Computed values

r2SCAN+rVV10 run on NaY(SeO3)2 in R3 finished: theoretical density = 4.12 g/cm3, decomposition energy (negative if stable) = 83 meV atom⁻¹, cohesive energy of the solid = 4.67 eV/atom [measured: NaY(SeO3)2 (Pna21): density = 4.132 g/cm³ (single crystal, calculated from X-ray cell, X-ray diffraction)]
r2SCAN run on MnFe5Co6 in No. 71, (1 2 3) facet finished: specific surface energy = 2.72 J/m²
r2SCAN run on Cu2ZnSiSeS3 in P1 finished: shear modulus = 37 GPa, Young's modulus = 96 GPa
r2SCAN run on BaInGeF in No. 129, (1 0 1) facet finished: work function = 3.72 eV
HSE06 run on Cu4W5O17 in No. 2 finished: average volume per atom = 12.7 Å3/atom
r2SCANh run on CuNi3O6 in No. 65 finished: net magnetization = 0.10 μB per atom
r2SCAN+rVV10 run on Tl4As2O7 in No. 164 finished: bulk modulus B = 44 GPa
r2SCAN+rVV10 run on Hg2ZnS3 in No. 9 finished: bulk modulus B = 68 GPa
HSE06 run on TiW2O8 in No. 15 finished: theoretical electronic band gap = 3.86 eV
r2SCAN run on Pb2PtO4 in No. 135, (0 1 0) facet finished: specific surface energy = 0.45 J/m²
r2SCAN run on Y4PdZn in No. 216, (2 1 1) facet finished: specific surface energy = 1.16 J/m²
r2SCAN run on SnWO4 in Pnna finished: r2SCAN phonon thermal conductivity in the a direction at 300 K from Boltzmann transport theory = 1.80 W/m·K, κ_lat,b (300 K, BTE, r2SCAN) = 1.69 W/m·K, lattice thermal conductivity along [001] at 300 K obtained by solving the BTE with r2SCAN force constants = 1.52 W/m·K, phonon mean-free-path at a normalised accumulated thermal conductivity of 0.5 at 300 K (Peierls–Boltzmann equation, r²SCAN) = 1.6 nm, κ_L (avg., isotopically pure, 300 K, r2SCAN-BTE) = 1.68 W/m·K, four-phonon contribution to the total scattering rate of heat-carrying phonons at 300 K (BTE, r2SCAN) = 20.8 %
r2SCAN run on Sc6OsSb2 in No. 189 finished: E_form = -0.76 eV/atom
Boltzmann equation in PET-MAD, on a structure that the potential relaxed and DFT didn't run on Ca2OsH6 in No. 225, temperature: 300 finished: mean LTC at 300 K (phonon Boltzmann equation, machine-learned force field) = 13.94 W/m·K, lattice contribution to the thermal conductivity at 300 K, maximum over all directions (Boltzmann transport, machine-learnt potential) = 13.94 W/m·K, phonon thermal conductivity κ_ph in the direction where it is lowest, from the Boltzmann equation with an ML potential at 300 K = 13.94 W/m·K, highest-to-lowest directional ratio of lattice thermal conductivity κ_l at 300 K obtained by solving the BTE with a machine learning potential (MLP) = 1.00, average isotopically pure lattice thermal conductivity at 300 K (BTE, machine-learning potential) = 14.50 W/m·K, mean ratio of phonon linewidth to phonon frequency at 300 K from the Boltzmann equation with MLIP force constants = 3.12 %
r2SCAN run on BaSn2 in No. 164, (01-11) facet finished: work function = 3.67 eV
r2SCAN+rVV10 run on SrHg2Se2S in No. 36 finished: average volume per atom = 26.4 Å3/atom
TASK run on Zn4OSe3 in P-43m finished: theoretical energy difference ΔE_g between the smallest direct and fundamental band gaps in TASK = 0.00 eV
HSE06 run on Zr3TiSn4O12 in No. 6 finished: E_form = -2.46 eV/atom
r2SCAN+rVV10 run on CaB2C2 in No. 140, (1 0 1) facet finished: specific surface energy = 1.69 J/m²
HSE06 run on CaTi5O11 in Pnma finished: average volume per atom = 11.8 Å3/atom
r2SCAN run on Ga2GeS in No. 122 finished: average volume per atom = 22.1 Å3/atom
r2SCAN+rVV10 run on Ag2CdGeTe2Se2 in No. 5, (3 1 0) facet finished: specific surface energy = 0.41 J/m²
r2SCAN run on 211 MAX phase Zr2AlC finished: shear modulus = 98 GPa, Young's modulus = 236 GPa
HSE06 with spin-orbit coupling run on stannite Cu2HgGeTe4 in I-42m finished: HSE06+SOC band gap = 0.18 eV, HSE06 valence-band split-off energy = 0.741 eV, HSE06 spin splitting at the valence band maximum = 8 meV, conduction-band-edge spin splitting calculated with HSE06 = 8 meV, coefficient of the k-linear term in the conduction-band-edge spin splitting calculated with HSE06 = 1.04 eV Å, Rashba character of the spin texture around the conduction band minimum in HSE06 = 0.00 %
r2SCAN run on Sc2Zr3N4 in No. 164 finished: average volume per atom = 13.1 Å3/atom
Boltzmann equation in r2SCAN run on Nb3SiN in No. 63 finished: r2SCAN BTE coherent share of κ_lat at 300 K = 0.63 %, average relative linewidth ⟨Γ/ω⟩ at 300 K from the r2SCAN phonon Boltzmann equation = 0.50 %
r2SCAN run on TmMn6Sn6 in No. 191 finished: E_form = -0.18 eV/atom
r2SCAN run on BaNiN in No. 62 finished: average volume per atom = 19.9 Å3/atom [measured: volume = 19.89 Å³/atom (diffraction)]
Boltzmann equation in the hybrid HSE06 run on CuMgO2 in No. 67 (remark: without scattering by spins) finished: ratio of κ_L along the most conductive direction to that along the least conductive at 300 K (Boltzmann transport, HSE06) = 1.10, lowest directional lattice thermal conductivity at 300 K from the Boltzmann transport equation with HSE06 = 16.88 W/m·K, Tr(κ_ph)/3 at 300 K at the HSE06 level = 17.5 W/m·K
Boltzmann equation in PET-MAD, on a structure that the potential relaxed and DFT didn't run on Y2O3 in Ia-3, temperature: 300, grain: 20 finished: mean ratio of phonon linewidth to phonon frequency at 300 K from the Boltzmann equation with MLIP force constants = 1.38 %, relative weight of the Wigner coherence term in κ_lat at 300 K (BTE with an ML interatomic potential) = 8.55 %, τ_4ph⁻¹/τ_tot⁻¹ for heat-carrying phonons at T = 300 K (machine-learned potential, Boltzmann equation) = 2.0 %
r2SCAN+rVV10, harmonic run on MgZnSe2 in No. 31 finished: 1D u_rms(Zn) at 298 K (r2SCAN) = 0.119 angstrom
r2SCAN+rVV10 run on In4BiAs3 in No. 215 finished: shear modulus = 24 GPa, Young's modulus = 62 GPa